Cd3ZnSe4 [R3m] by DFT (LDA) => single-crystal elastic constant C13 50.82 GPa, single-crystal elastic constant C33 103.8 GPa, single-crystal elastic constant C44 12.12 GPa, Poisson's ratio ν_H in the Hill approximation 0.393, v_L (polycrystal) 3.852 km/s, isotropic aggregate V_S 1.617 km/s
B2 UAs by DFT-HSE06 => average DOS within approximately ±0.2 eV of the Fermi level 0.499 states/eV per atom, spin polarization near the Fermi level 85.04 %, largest single-site spin moment (m_max) 2.540 Bohr magnetons; vs observed: UAs (phase not stated): ordered moment 2.2 μB (for U, 4 K, neutron diffraction)
MgZnS₂ [#6] by HSEsol => calculated band gap E_g 3.6 eV
Cu2ZnGeS3Te [P1] by DFT-PBEsol => cell volume per atom 20 Å³/atom
CrPTe₃ [#12], (001) biaxial strain, ε = -1% by DFT (LDA) => calculated band gap E_g 0.0 eV
Ti₃W₃Al₂C₄ [#156], -0.8% uniaxial deformation along [0001] by WC => average DOS within approximately ±0.4 eV of the Fermi level 0.384 states/eV per atom
NiGe₃S₄ [#47] by DFT-PBEsol => heat of formation -0.2 eV/atom
Co₃AlCu₃ [#44] by DFT (LDA) => average DOS within approximately ±0.2 eV of the Fermi level 0.865 states/eV per atom, spin polarization near the Fermi level -52.53 %, largest single-site spin moment (m_max) 1.451 Bohr magnetons
PtPdHgIn [#47], P = 16 GPa by DFT-r2SCAN => ρ_calc 15.83 g/cc, mean NN distance 2.789 Å, minimum first-shell coordination distance d_min of Pt 2.789 Å, dilatation ΔV/V -8.215 %
SiP₂O₇ [#176], (0001) biaxial strain, ε = -1% by HSE06@PBE => calculated smallest direct gap 8.204 eV
SrRuO₃ [#62] by DFT-HSE06 => cell volume per atom 12 Å³/atom; vs observed: volume 12.08 Å³/atom (diffraction)
SrNiYTaO₆ [#216] by DFT-PBEsol (remark: doubtful) => m_h* (harmonic average over directions) 0.755 m_0